First-principles data

According to HSE06, rock-salt BaTe in Fm-3m (+1.5% biaxial strain in the (001) plane) has a calculated E$_{gap}$ of 2.38 eV.
According to vdW-DF-cx, CMo2 in P-3m1 has a D(E) averaged from about 0.4 eV below to about 0.4 eV above E$_{F}$ of 0.530 states/eV per atom.
At the r²SCAN level, BaSrTiTe4 in P21/m shows a hole conductivity effective mass (directional harmonic mean) of 0.579 m_e and a highest phonon frequency at q = 0 for the cell used in the calculation of 317.0 cm^-1.
At the vdW-DF level, hexagonal SrRuZn in P$\bar{6}$m2 shows a volume per atom of 24.2 A^3/atom.
At the GFN1-xTB (tight binding) level, tetragonal B$_{2}$AsP in P$\bar{4}$m2 shows a volume per atom of 12.5 A^3/atom.
At the LC-ωPBE level, trigonal In$_{6}$NP$_{4}$As in P3m1 shows a calculated E$_{gap}$ of 4.22 eV.
According to SevenNet-l3i5 (machine-learned potential), orthorhombic MgHg$_{3}$O$_{4}$ in Cmmm has an enthalpy of formation of -0.72 eV atom⁻¹.
At the r²SCAN level, orthorhombic Y$_{2}$IrSi in Amm2 shows a unit-cell edge length a of 3.937 Å, a unit-cell parameter b of 4.200 Å, a c lattice constant of 10.64 Å, a mass density of 7.517 g/cm³, a mean nearest-neighbour (NN) spacing of 2.722 Å and a shortest Ir–X distance (X in the first shell) of 2.466 Å.
At the PBEsol level, cubic Mg$_{2}$YAg in F$\bar{4}$3m shows an elastic stiffness c44 of 39.45 GPa, a ν$_{H}$ of 0.304, a polycrystalline P-wave velocity of 4.377 km/s, a polycrystalline shear wave velocity of 2.323 km/s and a Debye temperature (elastic) of 277.6 K.
At the r2SCAN+D3(BJ) level, epsilon-InSe in P-6m2 (+1.5% uniaxial strain along [11-20], other dimensions held) shows a ΔE vs. the undeformed cell of 1.414 meV atom⁻¹ and a longitudinal stress in uniaxial tension (+) or compression (−) of 1.014 GPa.
At the r²SCAN level, Ruddlesden-Popper Ba$_{2}$ZrO$_{4}$ shows a volume per atom of 16.9 A^3/atom. As measured, Ba2ZrO4 (I4/mmm) has a volume of 17.16 Å³/atom (diffraction).
At the optB86b-vdW level, hexagonal Sr$_{3}$InPO$_{3}$ in P6$_{3}$/mmc (remark: doubtful: it includes the strain energy of another functional's geometry) shows an enthalpy of formation of -1.76 eV atom⁻¹.
According to HSE06, Sr2PdPt in R3m has a frequency of the lowest Γ-point optical mode (negative values denote imaginary frequencies) of 73.04 cm^-1.
At the r²SCAN level, rhombohedral BeCuAs in R$\bar{3}$m shows a volume per atom of 14.1 A^3/atom.
According to PET-MAD-S 1.6 (machine-learned potential), CsRbNa2SeTe in P4mm has a mixing enthalpy with respect to P4mm Rb$_{2}$Na$_{2}$SeTe and P4mm Cs$_{2}$Na$_{2}$SeTe of 0.973 meV atom⁻¹.
At the BLYP level, rhombohedral Al$_{5}$N$_{2}$P$_{3}$ in R3m (uniaxial strain ∥ [11$\bar{2}$0]: -1.6%) shows a calculated E$_{gap}$ of 0.00 eV.